{"compound": "trigonal HfZrTaS6", "space_group": "P312, No. 149", "system": "two-dimensional crystal, 1 monolayer", "method": "HSE06+D3(BJ)", "remark": "doubtful: it includes the strain energy of another functional's geometry", "heat of formation [eV per atom]": -1.5}
{"compound": "V3Mo", "system": "(100)-cut slab, thickness ≈ 9 Å, indexed as {100} in the underlying cubic cell, Nb substituted for the outermost V", "method": "HSE06 hybrid DFT", "D(E) averaged from about 0.2 eV below to about 0.2 eV above E_F [states/eV per atom]": 0.772}
{"compound": "tetragonal SrGa6(101) slab", "space_group": "P4/nbm, No. 125", "system": "7.2 Å slab", "method": "HSE06 hybrid DFT", "remark": "doubtful: the cells may differ in a second way, such as a distortion that only some of them made, so their differences needn't come from the stated change", "work function Φ [eV]": 3.8}
{"compound": "orthorhombic Nb3MoCN2", "space_group": "Immm, No. 71", "method": "vdW-DF3-opt2", "D(E) averaged from about 0.2 eV below to about 0.2 eV above E_F [states/eV per atom]": 0.398}
{"compound": "tetragonal ordered In0.25Al0.75P", "space_group": "P-4m2, No. 115", "system": "Sn dopant on an In site, 1 out of 4", "method": "PBE0", "calculated highest occupied to lowest unoccupied eigenvalue gap [eV]": 0.000}
{"compound": "monoclinic Bi3InS6", "space_group": "Cm, No. 8", "system": "Se dopant on a S site (site 3 of 6), 1 out of 18", "method": "r²SCAN+D3(BJ)", "a-axis lattice constant [Å]": 6.866, "unit cell dimension b [Å]": 3.964, "c lattice constant [Å]": 18.74, "⟨d⟩ from the doped site to its 3 NNs [Å]": 2.825, "relative change in volume per atom [%]": 0.673}
{"compound": "cubic TaPtCu4", "space_group": "F-43m, No. 216", "system": "Pd dopant on a Cu site, 1 out of 16", "method": "r2SCAN meta-GGA", "D(E) averaged from about 0.4 eV below to about 0.4 eV above E_F [states/eV per atom]": 0.440}
{"compound": "tetragonal Pt2AgGa", "space_group": "P4/mmm, No. 123", "system": "Al dopant on a Ga site, 1 out of 8", "method": "BLYP", "remark": "doubtful: it includes the strain energy of another functional's geometry", "substitutional energy [eV]": -1.5}
{"compound": "vacancy-ordered double perovskite Rb2PtCl6", "system": "K dopant on a Rb site, 1 out of 8", "method": "evGW0@r²SCAN", "calculated largest energy gap near the Fermi level [eV]": 4.802, "calculated highest occupied to lowest unoccupied eigenvalue gap [eV]": 4.802}
{"compound": "cubic Au4Al(001) slab", "space_group": "P213, No. 198", "system": "6.9 Å slab", "method": "GGA-PBEsol", "γ_surf [J/m2]": 1.2}
{"compound": "tetragonal SrRhGa3(100) slab", "space_group": "I4mm, No. 107", "system": "13.0 Å slab", "method": "PET-MAD-S 1.6 (machine-learned potential)", "γ_surf [J/m2]": 0.9}
{"compound": "scheelite-type YVO4", "measured": "YVO4 (zircon, I41/amd): band gap = 3.8 eV (single crystal, optical absorption and reflectance)", "method": "PBEsol+U", "calculated largest energy gap near the Fermi level [eV]": 3.139, "calculated highest occupied to lowest unoccupied eigenvalue gap [eV]": 3.139}
{"compound": "hexagonal YGaO3", "space_group": "P63cm, No. 185", "system": "Se dopant on an O site (site 3 of 4), 1 out of 18", "method": "OFR2", "remark": "doubtful: it includes the strain energy of another functional's geometry", "substitutional energy [eV]": 4.3}
{"compound": "tetragonal NbRu3Al2", "space_group": "P4/mmm, No. 123", "method": "BEEF-vdW", "D(E) averaged from about 0.4 eV below to about 0.4 eV above E_F [states/eV per atom]": 0.473}
{"compound": "hexagonal Hf5NiSb3", "space_group": "P63/mcm, No. 193", "system": "neutral N interstitial defect, 36-atom supercell, referenced to the pure elements", "method": "r2SCAN meta-GGA", "formation enthalpy [eV]": -1.5}
{"compound": "orthorhombic Ba2Cu4GeSb3", "space_group": "C222, No. 21", "method": "MS-B86bl", "D(E) averaged from about 0.4 eV below to about 0.4 eV above E_F [states/eV per atom]": 0.345}